HSE06@PBE gives a sheet of Sb2OS2 in C2/m (1 layer) a computed smallest direct gap of 2.789 eV.
DFT-PBEsol gives the (100) surface of GeSc2Te4 in I-4m2 (11.7 Å film) a computed smallest direct gap of 0.685 eV.
HSE06+D3(BJ) predicts that the (110) rock salt LiCl surface in Fm-3m (10.7 Å thick) has a computed smallest direct gap of 6.386 eV. Measurements on bulk LiCl (NaCl structure, Fm-3m) find a band gap of 9.4 eV.
revTPSS predicts that As4 Ga3 In2 Sb1 in Cm (remark: doubtful: the gap is so narrow that the bands may be crossed or inverted) has a computed smallest direct gap of 0.064 eV.
HSE06@PBE gives a sheet of ZnI2 in P42/nmc (1 layer) a computed smallest direct gap of 3.914 eV. Experimentally, bulk ZnI2 (I41/acd) has a band gap of 4.75 eV.
DFT-PBEsol predicts that rhombohedral Al4C3 in R-3m has a computed smallest direct gap of 1.896 eV.
HSE06@PBE predicts that the (11-20) surface of CdZnSSe in R3m (8.2 Å film) has a computed smallest direct gap of 2.550 eV. Experimentally, Cd0.5Zn0.5S0.5Se0.5 (wurtzite, P63mc) has a band gap of 2.43 eV (film, 300 K, optical transmission).
LDA (VWN) gives AuBr in P42/ncm a computed smallest direct gap of 1.319 eV.
DFT-PBE gives BNbO4 in I41/amd a computed smallest direct gap of 2.656 eV.
HSE06@PBE gives the (100) surface of CsCNS in Pnma (7.9 Å film) a computed smallest direct gap of 5.096 eV.
DFT-r2SCAN gives chalcopyrite CdGeAs2 in I-42d (remark: doubtful: the gap is so narrow that the bands may be crossed or inverted) a computed smallest direct gap of 0.077 eV. As measured, CdGeAs2 (I-42d) has a band gap of 0.53 eV.
DFT-PBEsol predicts that the (110) alpha-CuInSe2 surface (10.2 Å thick) has a computed smallest direct gap of 0.536 eV. In the lab, bulk CuInSe2 (chalcopyrite, I-42d) shows a band gap of 1.01 eV (300 K).
HSE06@PBE gives a (10-10) surface slab of In1 N1 (thickness of about 12 Å, with substitution of the outermost In by Ga) a computed smallest direct gap of 0.885 eV.
HSE06@PBE predicts that the (001) orthorhombic NaBF4 surface (3.5 Å thick) has a computed smallest direct gap of 9.919 eV.
DFT-PBE gives the (010) Lu2 N5 Sc3 surface in Immm (6.9 Å thick) a computed smallest direct gap of 0.257 eV.
revPBE gives a (11-20) surface slab of Cd1 S4 Zn3 (around 8 Å in thickness, indices relative to the ordered structure's axes, outermost S exchanged for Te) a computed smallest direct gap of 2.322 eV.